Calculated properties

## Ni2HgGe in No. 225
DFT (r2SCAN) results
density of states N(E) averaged over approximately EF ± 0.2 eV: 0.546 states/eV per atom
⟨vF⟩: 5.498 10⁵ m/s

## SnGeSi4N8 in Pm
DFT (PBE) results
theoretical minimum vertical band gap: 2.704 eV

## BaSrHf2O6 in No. 123
DFT (r2SCAN) results
cell volume per atom: 14.1 Å³/atom

## SrHgPBr in Pmm2
HSE06@PBE results
theoretical minimum vertical band gap: 1.533 eV

## B2TaNbO8 in No. 119
MACE-MPA-0 (machine-learned potential) results
ΔHf: -2.75 eV/atom

## ZnIn2Se4 (zinc indium selenide) in No. 82, ε_biax = +1% in the (001) plane
DFT (PBE) results
E_strained − E_unstrained: 0.769 meV per atom
avg. in-plane stress (+ = tension): 0.428 GPa

## Sc3InGaN5 in R3m
SevenNet-0 (machine-learned potential) results
cell volume per atom: 11.4 Å³/atom

## ordered CsI0.5Br0.5 in No. 166
DFT (PBE) results
cell volume per atom: 55.3 Å³/atom

## Ta2V3Si in No. 194, ε_biax = +3% in the (0001) plane
SevenNet-0 (machine-learned potential) results
cell volume per atom: 15.2 Å³/atom

## rock-salt zirconium monoarsenide
DFT (PBE) results
density of states N(E) averaged over approximately EF ± 0.2 eV: 0.504 states/eV per atom
⟨vF⟩: 7.314 10⁵ m/s
Voigt–Reuss–Hill shear modulus: 58.90 GPa
E_Hill: 151.7 GPa
elastic stiffness coefficient c11: 291.5 GPa
elastic stiffness coefficient c12: 33.19 GPa

## InSbSe3 in No. 160, ε_biax = +0.75% in the (0001) plane
PBEsol+D3 results
hole effective mass mh* harmonically averaged over directions: 0.270 mₑ
E_strained − E_unstrained: 0.812 meV per atom
avg. in-plane stress (+ = tension): 0.680 GPa

## WC-type tungsten mononitride, ε_biax = -1.2% in the (0001) plane
optB88-vdW results
density of states N(E) averaged over approximately EF ± 0.2 eV: 0.520 states/eV per atom
⟨vF⟩: 7.062 10⁵ m/s
E_strained − E_unstrained: 5.084 meV per atom
avg. in-plane stress (+ = tension): -7.361 GPa

## α-GeTe in R3m, +0.75% biaxial strain in the (0001) plane
PET-OMat-S (machine-learned potential) results
remark: without LO-TO splitting
highest phonon wavenumber at q = 0 (without LO–TO splitting): 144 cm^-1
experiment: unstrained GeTe (rhombohedral, R3m): highest zone-centre phonon 140 cm⁻¹ (A1 mode, Raman)

## CoCu in No. 221
DFT (PBEsol) results
ΔHf: 0.28 eV/atom

## 4H-Ge in P63/mmc
DFT (PBEsol) results
cell volume per atom: 23.0 Å³/atom
experiment: Ge (Fd-3m): volume 22.64 Å³/atom (298 K, diffraction)

## SnS2 (tin disulfide) in No. 122
DFT-LDA results
B0: 24 GPa
experiment: SnS2 (berndtite, P-3m1): bulk modulus 29 GPa (single crystal, linear P-V fit to 5 GPa, static compression)